Simulation summary

compound & space group & case & theory & remark & result & observed \\
\hline
PdZrSi$_2$ & Pmn2$_1$, #31 & +1% strain applied along the [001] axis & PBEsol & - & cell parameter a 3.991 Å; b-axis lattice constant 5.823 Å; lattice parameter c 5.325 Å; D$_{calc}$ 6.811 g/cc; nearest-neighbor distance averaged over all atoms 2.557 Å; distance from silicon to the closest atom in its first coordination shell 2.488 Å & - \\
wurtzite AlSb & - & (0001) in-plane biaxial strain of +2.4%, no out-of-plane cell relaxation & PBE & - & nearest-neighbor distance averaged over all atoms 2.729 Å; distance from antimony to the closest atom in its first coordination shell 2.729 Å; maximum first-shell bond length around antimony 2.745 Å & - \\
hcp Zn & - & - & PBE & - & volume 14 Å³ per atom & volume = 15.21 Å³/atom (diffraction) \\
CoFe$_7$ & P2/m, #10 & -1% strain applied along the [010] axis & PBEsol & - & volume 11 Å³ per atom & - \\
LiF & Fm-3m & +1.6% uniaxial strain along [001], other dimensions held & WC & doubtful & directional harmonic mean hole mass ⟨1/m$_h$*⟩⁻¹ 2.436 m₀ & - \\
WZrTi$_2$Si$_4$ & Pm, #6 & - & PET-OMat-S (machine-learned potential) & - & min. optical phonon freq. at Γ (imag. as negative) 124.8 cm^-1 & - \\
Ni$_3$Si & Fm$\bar{3}$m, #225 & - & PBEsol & - & volume 10 Å³ per atom & - \\
CdSnAs2 & P-4m2 & - & SevenNet-l3i5 (machine-learned potential) & - & polycrystalline shear modulus in the Voigt-Reuss-Hill approximation 16.42 GPa; Young's modulus (Voigt–Reuss–Hill average) 44.19 GPa; relative total energy (I$\bar{4}$2d phase taken as zero) 7.01 meV atom⁻¹; ν$_{VRH}$ 0.346; longitudinal wave speed c$_L$ in a polycrystal 3.607 km s⁻¹; transverse wave speed c$_T$ in a polycrystalline solid 1.752 km s⁻¹ & CdSnAs2 (I-42d): Young's modulus = 75 GPa, transverse speed of sound = 2.06 km/s \\
ordered In$_{0.5}$Al$_{1.5}$O$_3$ & Cm, #8 & under biaxial strain of +1% in the (001) plane & PBE & - & maximum first-shell bond length around oxygen 2.209 Å; (001) out-of-plane strain -0.519 % & - \\
SnNiLa$_2$O$_6$ & P2$_1$/c, #14 & spins antiparallel between neighbouring (001) planes & PBE & - & largest local magnetic moment (spin contribution) 1.536 Bohr magnetons; total energy minus that of the run with ferromagnetic starting moments -10.94 meV per Ni atom & - \\
NiCo$_2$Mn$_3$ & P$\bar{3}$m1, #164 & - & vdW-DF-cx & - & density of states within about 0.2 eV of the Fermi energy 0.755 states/eV per atom; spin polarization near the Fermi level 78.09 %; largest local magnetic moment (spin contribution) 3.206 Bohr magnetons & - \\
Mn3SnN & Pm-3m & on the lattice of Mn3GaN & PBEsol & - & magnetic moment 0.4 μB per atom & unstrained Mn3SnN (perovskite, Pm-3m): saturation moment per atom = 0.396 μB (ferromagnetic, per Mn atom) \\
ordered Ba$_{0.5}$Sr$_{0.5}$ZrO$_3$ & P4/mmm, #123 & +1.6% strain applied along the [100] axis & HSE06@PBE & - & calculated band gap E$_g$ 5.1 eV & - \\
ordered InGa$_{0.5}$Al$_{0.5}$O$_3$ & P$\bar{6}$m2, #187 & - & HSE06@PBE & - & calculated smallest valence-to-conduction band gap at the same k-point 3.766 eV & - \\
ordered MoS$_{0.25}$Se$_{1.75}$ & P3m1, #156 & under biaxial strain of -1.2% in the (0001) plane & PBE+D3(BJ) & - & cell parameter a 3.222 Å; lattice parameter c 25.41 Å; D$_{calc}$ 7.040 g/cc; nearest-neighbor distance averaged over all atoms 2.500 Å; distance from selenium to the closest atom in its first coordination shell 2.517 Å; maximum first-shell bond length around selenium 2.525 Å & - \\
TlCsCl$_2$ & P$\bar{3}$m1, #164 & - & PBE & - & directional harmonic mean hole mass ⟨1/m$_h$*⟩⁻¹ 2.109 m₀; polycrystalline shear modulus in the Voigt-Reuss-Hill approximation 6.06 GPa; Young's modulus (Voigt–Reuss–Hill average) 16.01 GPa; elastic stiffness c11 20.38 GPa; elastic stiffness c12 11.67 GPa & - \\
CoAuCu2Sn4 & P3m1 & - & PBEsol & - & volume 19 Å³ per atom & - \\
ordered GaSe$_{0.5}$S$_{0.5}$ & - & 2D slab & HSEsol & doubtful & electron affinity χ 3.6 eV & - \\
cubic PbCsF$_3$ & Pm$\bar{3}$m, #221 & - & SevenNet-0 (machine-learned potential) & - & volume 24 Å³ per atom & volume = 21.77 Å³/atom (diffraction) \\
SrMgO$_4$ & I422, #97 & - & PBEsol & - & volume 11 Å³ per atom & - \\
GeSb$_2$S$_2$Te$_2$ & - & 2D slab, both in-plane lattice constants changed by -1.6% & LDA & doubtful & ionisation energy 6.4 eV & - \\
Ni$_2$Fe$_3$Cr$_3$C$_2$ & P$\bar{4}$m2, #115 & +0.8% strain applied along the [110] axis & PET-OMat-S (machine-learned potential) & - & energy difference ΔE with respect to the unstrained lattice 0.444 meV atom⁻¹; longitudinal stress in uniaxial tension (+) or compression (−) 1.622 GPa & - \\
LaSc2SbO6 & R32 & - & HSE06 & - & calculated band gap E$_g$ 2.0 eV & - \\
ordered In$_{0.25}$Al$_{0.75}$N & Pm, #6 & - & HSE06@PBE & - & calculated smallest valence-to-conduction band gap at the same k-point 3.181 eV & - \\